Computed values

α-Sn₂P₂O₇, (001) in-plane biaxial strain of -1% by MACE-MPA-0 (machine-learned potential) => volume 16 A^3/atom; vs experimental value: unstrained Sn2P2O7 (P-1): volume = 15.19 Å³/atom (293 K, diffraction)
MoSeTe in R3m, no. 160 by GGA-PBE (remark: doubtful: it includes the strain energy of another functional's geometry) => heat of formation -0.4 eV/atom
Tl₂TaNbS₅O in Pmmm, no. 47, at 2 GPa by SCAN => theoretical E_g 0.0 eV
Al₆P₂NAs₃ in P31m, no. 157 by r²SCAN (remark: doubtful: it includes the strain energy of another functional's geometry) => heat of formation -0.7 eV/atom
ordered SrHf₀.₅Ti₀.₅O₃ in P4/mmm, no. 123 by GGA-PBE => heat of formation -3.3 eV/atom
Te₂MoO₉ in P4/mmm, no. 123 by PET-OMat-S (machine-learned potential) (remark: without LO-TO splitting) => highest-frequency Γ mode without LO–TO splitting 824 cm⁻¹
L12 PdCu₃, in the unit cell of AuCu₃ by GGA-PBEsol => ⟨d_NN⟩ 2.627 angstrom, avg. NN distance at the Pd site (12 neighbors) 2.627 angstrom
beta-quartz GeO₂ in P6₂22, no. 180 by WC => theoretical E_g 3.3 eV; vs experimental value: GeO2 (rutile, P42/mnm): band gap = 4.6 eV